DFT results

In the lab, unstrained FeGe2 (I4/mcm) shows an ordered moment of 1.2 μB (for Fe). According to GGA-PBEsol, CuAl2-type FeGe2 (+0.75% strain applied along the [001] axis) has a density of states within about 0.2 eV of the Fermi level of 0.518 states/eV per atom, a spin polarisation near the Fermi level of -27.24 %, a largest spin moment on one atom of 1.163 μB, an energy relative to the unstrained cell of 0.644 meV/atom and a uniaxial stress, positive in tension of 1.951 GPa.
At the SCAN level, Cu3BiS4 [P-43m] shows a density of states within about 0.2 eV of the Fermi level of 0.596 states/eV per atom.
According to r²SCAN, Mo5Cr [C2/m] (+1% strain applied along the [010] axis) has a density of states within about 0.2 eV of the Fermi level of 0.584 states/eV per atom, an energy relative to the unstrained cell of 1.805 meV/atom and a uniaxial stress, positive in tension of 4.012 GPa.
At the optB88-vdW level, Au2InSn4 [R-3m] (remark: doubtful) shows a density of states within about 0.2 eV of the Fermi level of 0.438 states/eV per atom.
At the r²SCAN+SOC level, MgZnPt6 [Fm-3m] (biaxially strained by -2.4% in the (111) plane, cell otherwise fixed) shows a density of states within about 0.2 eV of the Fermi level of 0.809 states/eV per atom, an energy relative to the unstrained cell of 30.25 meV/atom and a mean in-plane stress, positive in tension of -14.60 GPa.
According to LDA, Y4PdGa3 [Imm2] has a density of states within about 0.2 eV of the Fermi level of 0.803 states/eV per atom.
At the LDA level, PtCo2GeSi2 [Amm2] shows a density of states within about 0.2 eV of the Fermi level of 0.535 states/eV per atom.
At the HSE level, DyRu2BP [Cmcm] shows a density of states within about 0.2 eV of the Fermi level of 0.343 states/eV per atom, a spin polarisation near the Fermi level of -1.76 % and a largest spin moment on one atom of 5.016 μB.
As measured, Mn3Sn (hexagonal, AB-stacked breathing kagome, P63/mmc) has an ordered moment of 3 μB (for Mn, neutron diffraction). According to PBEsol+SOC, Mn3Sn [Pm-3n] (remark: not the ground state) has a density of states within about 0.2 eV of the Fermi level of 0.900 states/eV per atom, a largest spin moment on one atom of 3.385 μB and a largest orbital moment on one atom, in size of 0.012 μB.
According to GGA-PBEsol, Ca3ZnO [Pm-3m] (ε_biax = -1% in the (110) plane) has a density of states within about 0.2 eV of the Fermi level of 0.681 states/eV per atom, an energy relative to the unstrained cell of 1.482 meV/atom and a mean in-plane stress, positive in tension of -1.100 GPa.
At the r²SCAN level, WCo5 [Cmmm] shows a density of states within about 0.2 eV of the Fermi level of 0.867 states/eV per atom, a spin polarisation near the Fermi level of -41.73 %, a shear modulus (Hill average) of 113.2 GPa, a Young's modulus (Hill average) of 292.5 GPa, a largest spin moment on one atom of 1.689 μB and a Poisson's ratio (Hill average) of 0.292.
At the LAK level, Ru7Pt [Fmm2] shows a density of states within about 0.2 eV of the Fermi level of 0.812 states/eV per atom.
At the HISS level, Au2CoSn [F-43m] shows a density of states within about 0.2 eV of the Fermi level of 0.171 states/eV per atom, a spin polarisation near the Fermi level of -0.88 % and a largest spin moment on one atom of 2.009 μB.
According to GGA-PBEsol, LaFe2Sn [P63/mmc] (in the LaFe2Ge lattice) has a density of states within about 0.2 eV of the Fermi level of 0.754 states/eV per atom, a spin polarisation near the Fermi level of -2.58 %, a largest spin moment on one atom of 1.420 μB, a magnetocrystalline anisotropy (positive for an easy axis) of 0.065 meV/atom, a magnetocrystalline anisotropy per volume (positive for an easy axis) of 0.568 MJ/m³ and an orbital moment of the most magnetic element of 0.028 μB.
According to LDA, Ti3NbRu2 [P4/mmm] has a density of states within about 0.2 eV of the Fermi level of 0.624 states/eV per atom.
At the r²SCAN+SOC level, Sr2PtCu [P63/mmc] (ε_biax = -1.5% in the (0001) plane) shows a density of states within about 0.2 eV of the Fermi level of 0.682 states/eV per atom, an energy relative to the unstrained cell of 4.943 meV/atom and a mean in-plane stress, positive in tension of -1.635 GPa.
According to r²SCAN+D3(BJ), MgCd3Ga5 [Fmm2] (+3.6% shear strain between [100] and [001]) has a density of states within about 0.2 eV of the Fermi level of 0.347 states/eV per atom.
According to r²SCAN, Zr2Ir2SnAl [P-6m2] (in the Zr2Ir2GaAl lattice) has a density of states within about 0.2 eV of the Fermi level of 0.646 states/eV per atom.
At the HSEsol level, Sn2Se [P63/mmc] (remark: doubtful) shows a density of states within about 0.2 eV of the Fermi level of 0.402 states/eV per atom.
According to PBEsol+SOC, Mn [Fm-3m] (P = 10 GPa) has a density of states within about 0.2 eV of the Fermi level of 1.403 states/eV per atom and an enthalpy relative to the P63/mmc structure of 21.35 meV/atom.
At the GGA-PBEsol level, RuPd3Ge4 [Pm] (ε_biax = +2% in the (001) plane) shows a density of states within about 0.2 eV of the Fermi level of 0.390 states/eV per atom, an energy relative to the unstrained cell of 7.922 meV/atom and a mean in-plane stress, positive in tension of 4.046 GPa.
Measurements on unstrained Ni (fcc, Fm-3m) find an ordered moment of 0.6 μB (for Ni, 0 K, neutron diffraction). At the PBEsol+SOC level, fcc Ni (ε_biax = +1% in the (110) plane) shows a density of states within about 0.2 eV of the Fermi level of 1.695 states/eV per atom, a largest spin moment on one atom of 0.612 μB and a largest orbital moment on one atom, in size of 0.046 μB.
At the vdW-DF level, Sc5Co [C2/m] (ε_biax = +1% in the (001) plane) shows a density of states within about 0.2 eV of the Fermi level of 1.351 states/eV per atom.
According to GGA-PBEsol, BaAg2Pd [Cmcm] (ε_biax = -1.6% in the (100) plane) has a density of states within about 0.2 eV of the Fermi level of 0.380 states/eV per atom, an energy relative to the unstrained cell of 2.238 meV/atom and a mean in-plane stress, positive in tension of -0.781 GPa.